Computed values

| crystal | symmetry | case | experiment | method | remark | theoretical min. direct gap [eV] |
|---|---|---|---|---|---|---|
| GeSiO4 | Cmmm | (010) surface, 9.2 Å film | - | HSE03 | - | 3.602 |
| AlNO4 | I-4 | (100) surface, 4.6 Å film | - | PBE0@PBE | - | 5.937 |
| InGaSe2 | R3m | - | - | HSE06@PBE | doubtful: the step to a band edge, which was taken from another method's bands, may not hold here | 0.743 |
| GaBAsSb | R3m | - | - | HSE06@PBE | - | 1.579 |
| CsCl | - | (110) thin film, about 8 Å thick, with Tl for the outermost Cs | - | PBE0@PBE | - | 4.493 |
| stishovite (SiO2) | - | (100) surface, 8.5 Å film | bulk SiO2 (P42/mnm): optical gap = 8.75 eV (single crystal, 290 K, optical absorption threshold) | HSE06@PBE | - | 6.539 |
| HfTiO4 | P21212 | - | - | HSE06 | - | 4.373 |
| HfSnO4 | P21/c | (001) surface, 5.3 Å film | - | PBE0@PBE | - | 4.999 |
| Ba2LaTaO6 | C2/m | (010) surface, 9.2 Å film | - | PBE | - | 2.049 |
| α-MoO3 | Pnma | sheet, 1 layer | MoO3 (orthorhombic alpha-MoO3, Pnma): smallest direct gap = 3.2 eV (nanostructure, diffuse reflectance spectroscopy) | HSE06@PBE | - | 4.148 |
| WMoSe4 | C2/m | two-dimensional crystal, 2 layers | bulk WMoSe4 (alloy, P63/mmc): smallest direct gap = 1.56 eV (optical absorption at room temperature) | HSEsol | - | 1.871 |
| zincblende BP | F-43m | (110) surface, 20.8 Å film | BP (F-43m): smallest direct gap = 4.25 eV (film, photo- and electroreflectance) | AM05 | - | 1.347 |